Computed values

Task: estimate the WC result for the (101) facet of tetragonal PtS (9.0 Å film).
Answer: calculated energy band gap 0.30 eV
As measured, PtS (tetragonal, B17, P42/mmc) has a band gap of 0.64 eV (polycrystal, thermal gap, p-type).

Task: estimate the r2SCAN result for a 2D sheet of hexagonal MoSeTe (space group P63mc) (3 layers) (remark: doubtful: the gap is so narrow that the bands may be crossed or inverted).
Answer: calculated smallest valence-to-conduction band gap at the same k-point 0.063 eV

Q: What does r2SCAN give for the (110) facet of cubic AlN (space group F-43m) (7.8 Å film)?
A: The electron affinity χ is 2.79 eV.
In experiments on AlN (wurtzite, P63mc), the electron affinity is 1.9 eV (298 K).

Task: estimate the PBEsol result for rhombohedral AlScO3 (space group R3c).
Answer: cell volume per atom 9.8 Å³/atom
When AlScO3 (Pnma) is measured, the volume is 9.30 Å³/atom (293 K, diffraction).

Task: estimate the PBEsol result for the (001) facet of C54-TiSi2 (4.2 Å film).
Answer: electronic density of states near the Fermi level (within about 0.2 eV) 0.793 states/eV per atom

Task: estimate the PBEsol result for the (10-11) surface of GeSb2Te4 (space group R-3m) (7.3 Å film).
Answer: average nearest-neighbor distance 2.821 Å, film thickness measured between the outermost atomic centers 7.406 Å and shortest interatomic distance d_min 2.713 Å

Q: What does PBE give for the (110) facet of tetragonal Al2RhCo (space group P4/mmm) (4.2 Å film)?
A: The surface energy γ is 2.07 J m⁻².

Task: estimate the PBE result for the (10-10) facet of hexagonal ZrTa2N3 (space group P-62m) (13.7 Å film).
Answer: electron work function 4.74 eV

Q: What does PBEsol give for hexagonal MoHfN2 (space group P-6m2)?
A: The electronic density of states near the Fermi level (within about 0.2 eV) is 0.612 states/eV per atom, the average Fermi velocity is 2.858 10⁵ m/s, the Hill shear modulus is 133.4 GPa, the Young's modulus E in the Hill approximation is 350.2 GPa, the C11 is 503.3 GPa and the C12 is 202.5 GPa.

Q: What does optB88-vdW give for a neutral Cu vacancy in MgCuP (space group Pnma) (24-atom cell, from the pure elements) (remark: doubtful: it includes the strain energy of another functional's geometry)?
A: The formation energy E_f is 0.18 eV.

Task: estimate the rSCAN result for neutral indium on the antimony site (site 2 of 2) in trigonal ordered InP0.5Sb0.5 (space group P3m1) (32-atom cell, from the pure elements) (remark: doubtful: it includes the strain energy of another functional's geometry).
Answer: formation energy E_f 1.06 eV

Q: What does PBE0@PBE give for the (110) facet of cubic CaSO4 (space group F-43m) (6.0 Å film)?
A: The ionization potential is 9.17 eV.